Simulation summary

When tetragonal ZrVSn [No. 139] is calculated with PBEsol, the C33 is 218.2 GPa, the C44 is 63.83 GPa and the ν<sub>H</sub> is 0.335.
When triclinic Sc<sub>2</sub>InAuO<sub>6</sub> [No. 2] is calculated with r2SCAN, the crystallographic density D<sub>x</sub> is 7.029 g cm⁻³, the nearest-neighbor distance averaged over all atoms is 2.031 Å, the a-axis lattice constant is 3.313 Å, the b is 5.334 Å, the length of lattice vector c is 6.817 Å and the mean bond length at the Sc site for 6-fold coordination is 2.176 Å.
When monoclinic Al<sub>5</sub>N<sub>2</sub>PSbAs [No. 8] is calculated with r2SCAN (remark: doubtful: it relaxed to a cell whose proportions differ from the given one's by over 8%), the lowest ω<sub>opt</sub>(Γ) (< 0 if imaginary) is 74.85 cm-1.
We ran WC on tetragonal PtAg<sub>2</sub>In [No. 119] and found that its near-Fermi-level density of states (DOS, window half-width ≈ 0.2 eV) is 0.342 states/eV per atom and its ⟨v<sub>F</sub>⟩ is 10.43 10⁵ m/s.
When tetragonal HfTiSn<sub>2</sub> [No. 123] (on the lattice of HfTiAl2) is calculated with r2SCAN+rVV10, the near-Fermi-level density of states (DOS, window half-width ≈ 0.2 eV) is 0.452 states/eV per atom and the ⟨v<sub>F</sub>⟩ is 5.431 10⁵ m/s.
As measured, VS (Pnma) has a volume of 14.11 Å³/atom (diffraction). When orthorhombic vanadium monosulfide [No. 62] is calculated with r2SCAN, the atomic volume is 13.5 Å^3/atom.
We ran rVV10 on orthorhombic arsenic trisulfide [No. 31] (on the lattice of P2S3) and found that its nearest-neighbor distance averaged over all atoms is 2.322 Å and its mean distance between the arsenic site and the 3 closest atoms is 2.339 Å.
When BaSrAg4Ge2Si2 [Amm2] (+3% biaxial strain in the (001) plane) is calculated with r2SCAN, the lowest ω<sub>opt</sub>(Γ) (< 0 if imaginary) is 39.54 cm-1.